Calculated properties

## CaCd2P2 (P-3m1, no. 164)
DFT-PBEsol results
cell volume per atom: 21.7 Å³ per atom
measured: volume 22.28 Å³/atom (diffraction)

## BaB6 (Pm-3m), -1.5% biaxial strain in the (111) plane
PET-OMat-S (machine-learned potential) results
cell volume per atom: 10.9 Å³ per atom
measured: unstrained BaB6 (Pm-3m): volume 11.11 Å³/atom (diffraction)

## Hf3SiO8 (Immm), -2.25% biaxial strain in the (100) plane
DFT-PBEsol results
cell volume per atom: 10.8 Å³ per atom

## Cs2PbCdBr6 (P4/mmm, no. 123)
PET-OMat-S (machine-learned potential) results
cell volume per atom: 39.6 Å³ per atom

## AlBN2 (P3m1, no. 156), biaxially strained by +1.5% in the (0001) plane
PET-OMat-S (machine-learned potential) results
cell volume per atom: 8.5 Å³ per atom

## NaSr2LaTi4O12 (P-42m, no. 111), biaxially strained by +0.8% in the (001) plane
DFT-PBE results
cell volume per atom: 12.1 Å³ per atom

## WTiV2O8 (C2/m, no. 12)
PET-OMat-S (machine-learned potential) results
cell volume per atom: 11.1 Å³ per atom

## W2SeS6O3 (Cmmm, no. 65)
PET-OMat-S (machine-learned potential) results
cell volume per atom: 22.8 Å³ per atom

## Hf3GeO8 (Pmm2, no. 25), P = 3 GPa
DFT-PBEsol results
cell volume per atom: 10.5 Å³ per atom

## Zr3N2O3 (Cmc21, no. 36), biaxially strained by -1.5% in the (001) plane
DFT-r2SCAN results
cell volume per atom: 14.1 Å³ per atom

## HfTaV4N6 (P3m1, no. 156)
DFT-r2SCAN results
cell volume per atom: 9.5 Å³ per atom

## Mn2GeMoO7 (Cm), -2% biaxial strain in the (001) plane
DFT-PBEsol results
cell volume per atom: 12.6 Å³ per atom

## GeSiO4 (Cm, no. 8)
DFT-PBE results
cell volume per atom: 19.1 Å³ per atom

## rutile HfO2 (P42/mnm), +2.4% uniaxial strain along [100]
DFT-PBE results
cell volume per atom: 12.6 Å³ per atom
measured: unstrained HfO2 (P21/c): volume 11.53 Å³/atom (diffraction)

## ZrOHCl (Pmm2, no. 25), biaxially strained by -0.8% in the (001) plane
CHGNet 0.3.0 (machine-learned potential) results
remark: doubtful: it relaxed to a cell whose proportions differ from the given one's by over 8%
cell volume per atom: 13.8 Å³ per atom

## Cd2ZnS3 (C2, no. 5)
DFT-PBEsol results
cell volume per atom: 22.7 Å³ per atom

## K3BrI2 (P-3m1, no. 164)
MACE-MPA-0 (machine-learned potential) results
cell volume per atom: 43.3 Å³ per atom

## Ti3Co3GeSi2 (P-6)
DFT-PBE results
cell volume per atom: 13.2 Å³ per atom

## AgCu4NiSn2 (Amm2, no. 38), biaxially strained by +0.5% in the (100) plane
MACE-MPA-0 (machine-learned potential) results
cell volume per atom: 15.1 Å³ per atom

## ZrW2TiSi4 (Pmm2, no. 25), P = 16 GPa
DFT-PBE results
cell volume per atom: 14.5 Å³ per atom

## tin monosulfide (SnS) (Pmn21, no. 31)
rev-vdW-DF2 results
cell volume per atom: 24.8 Å³ per atom
measured: SnS (Pnma): volume 24.19 Å³/atom (diffraction)

## PbSi4Ge5 (I-4m2, no. 119)
DFT-r2SCAN results
cell volume per atom: 23.1 Å³ per atom

## Cs2Au2Br3Cl3 (Fmm2, no. 42)
DFT-PBEsol results
cell volume per atom: 31.2 Å³ per atom

## wurtzite zinc selenide (P63mc, no. 186)
rVV10 results
cell volume per atom: 23.9 Å³ per atom
measured: volume 22.39 Å³/atom (diffraction)

## TiWAl4 (Amm2, no. 38), +2% uniaxial strain parallel to [001]
MACE-MPA-0 (machine-learned potential) results
cell volume per atom: 15.3 Å³ per atom

## Fe3Co2 (Fmmm, no. 69)
MACE-MPA-0 (machine-learned potential) results
cell volume per atom: 11.7 Å³ per atom

## cubic PTO (Pm-3m, no. 221), optimization started from an orthorhombic Pmmm cell
DFT-PBEsol results
cell volume per atom: 12.0 Å³ per atom
measured: PbTiO3 (P4mm): volume 12.66 Å³/atom (90 K, diffraction)

## Cr2WMoN4 (P3m1, no. 156), biaxially strained by +1.6% in the (0001) plane
DFT (LDA) results
cell volume per atom: 9.0 Å³ per atom

## NiIn2 (P-3m1, no. 164)
DFT-r2SCAN results
cell volume per atom: 19.2 Å³ per atom

## LuScTa2O8 (P2)
rSCAN results
cell volume per atom: 12.1 Å³ per atom

## TaNbP2 (P4/mmm, no. 123)
DFT (LDA) results
cell volume per atom: 15.6 Å³ per atom

## C14 HfAl2, biaxially strained by +0.8% in the (0001) plane
DFT-PBEsol results
cell volume per atom: 17.1 Å³ per atom